Calculations on Sr2TmInSe5 [Cmc21, #36] with HSE06 (remark: 4f levels left out) yield a theoretical band gap of 2.2 eV.

Measurements on TaON (P21/c) find a smallest direct gap of 2.67 eV (powder, optical) and a band gap of 2.4 eV. Calculations on beta-TaON [P21/c, #14] with r2SCANh yield a theoretical minimum direct energy gap of 3.30 eV, a theoretical fundamental gap including spin–orbit effects of 3.06 eV, a crystal density of 11.02 g/cm^3 and a ΔE vs. competing phases of -55 meV per atom.